DFT results

* rutile ruthenia: LAK (remark: doubtful: it includes the strain energy of another functional's geometry) energy relative to the Pa$\bar{3}$ phase -91.04 meV/atom
* Li$_8$ZrO$_6$ [R$\bar{3}$]: PBEsol average volume per atom 8.8 Å³ per atom
* ordered Mg$_2$Ge$_{0.5}$Sn$_{0.5}$O$_4$ [P3m1]: MACE-MPA-0 (machine-learned potential) elastic tensor component C$_{44}$ 38.22 GPa, Poisson's ratio (Hill) 0.335, v$_L$ (polycrystal) 6.114 km/s, speed of sound (shear waves, polycrystal) 3.049 km/s, θ$_D$ from the mean sound velocity 444.8 K
* SnSiC2 [P-4m2], -3% biaxial strain in the (110) plane: GW (G₀W₀@PBE) calculated VBM–CBM gap 1.43 eV
* ordered CsCl$_{0.5}$Br$_{0.5}$ [P4/mmm]: PBE average volume per atom 39.8 Å³ per atom
* ordered CuZnAs$_{0.25}$P$_{0.75}$ [P$\bar{4}$3m], biaxial ε$_∥$ = +3%, (001) plane: PET-OMAD-S (machine-learned potential) average volume per atom 15.2 Å³ per atom
* Zr$_2$Ta$_5$C$_7$ [C2/m]: PBEsol (remark: without LO-TO splitting) highest Γ-point phonon frequency 668 cm-1
* ordered In$_{0.75}$Al$_{0.25}$P [I$\bar{4}$2m], lattice parameters set to In$_3$AlSe$_4$ values: PBEsol mean distance to the closest neighbouring atom 2.660 Å, average P-site bond length (2 nearest neighbors) 2.552 Å
* Ta$_2$CrC$_3$ [C2/m]: SevenNet-l3i5 (machine-learned potential) G$_{VRH}$ 143.9 GPa, E$_{VRH}$ 370.6 GPa
* ordered Hf$_{0.5}$Zr$_{0.5}$C [R$\bar{3}$m], biaxial ε$_∥$ = +0.8%, (11$\bar{2}$0) plane: PET-OMAD-S (machine-learned potential) strain energy E$_s$ 2.146 meV/atom, direction-averaged in-plane stress σ$_{ip}$ (positive for tension) 3.517 GPa
* NiO2 [Fd-3m], -3% biaxial strain in the (001) plane: MACE-MPA-0 (machine-learned potential) strain energy E$_s$ 11.80 meV/atom, direction-averaged in-plane stress σ$_{ip}$ (positive for tension) -5.366 GPa
* PbMgS$_2$ [R$\bar{3}$m]: PBEsol G$_{VRH}$ 35.80 GPa, E$_{VRH}$ 91.42 GPa, elastic tensor component C$_{11}$ 106.9 GPa, elastic tensor component C$_{12}$ 42.60 GPa, elastic tensor component C$_{13}$ 50.09 GPa
* Al3As2Sb [P3m1], -4.5% biaxial strain in the (11-20) plane: PBE a 4.067 Å, c 9.772 Å, crystal density 4.032 g cm⁻³, mean distance to the closest neighbouring atom 2.450 Å, minimum distance from Al to its nearest neighbors 2.419 Å, first-shell Al bond distance (max.) 2.606 Å
* ordered W$_{0.5}$Mo$_{0.5}$Te$_2$ [P$\bar{6}$m2], +3% biaxial strain parallel to (0001), zero out-of-plane strain: rev-vdW-DF2 conduction-band effective mass 0.74 m₀
* WS$_2$ (tungsten(IV) sulfide), 2D slab, biaxial strain ε$_∥$ = +3%: PBEsol calculated lowest direct bandgap 1.552 eV
* NiCu4 [R-3m], +3.6% shear strain between [1-100] and [0001]: PBEsol mean distance to the closest neighbouring atom 2.475 Å, minimum distance from Ni to its nearest neighbors 2.461 Å, first-shell Ni bond distance (max.) 2.513 Å
* Zr$_2$N$_2$O [I4/mmm]: MACE-MPA-0 (machine-learned potential) bulk modulus 131 GPa
* ordered Ba$_2$ZnAs$_{0.5}$P$_{0.5}$Bi [Cm], biaxial ε$_∥$ = -1.5%, (001) plane: PBE first-shell Bi bond distance (max.) 2.928 Å, relative change in the (001) interplanar spacing 1.171 %
* CaMgNH [I$\bar{4}$m2]: r2SCAN a 4.640 Å, c 9.921 Å, crystal density 2.469 g cm⁻³, mean distance to the closest neighbouring atom 2.248 Å
* TaVO$_5$ [P2/m], at a pressure of 10 GPa: BLYP (remark: doubtful) conduction-band effective mass 0.70 m₀
* EuGe$_6$C$_8$ [Imm2]: PBE+U formation enthalpy 0.67 eV/atom
* Y$_2$Fe$_5$Ni$_5$ [Amm2], biaxial ε$_∥$ = +2%, (001) plane: MACE-MPA-0 (machine-learned potential) average volume per atom 14.7 Å³ per atom
* β-NbRu: LDA average volume per atom 15.3 Å³ per atom; vs experiment: volume 16.14 Å³/atom (diffraction)
* MgAg3 [P63/mmc], on the lattice of MgCd3: r2SCAN+SOC electronic DOS g(E$_F$) 0.251 states/eV per atom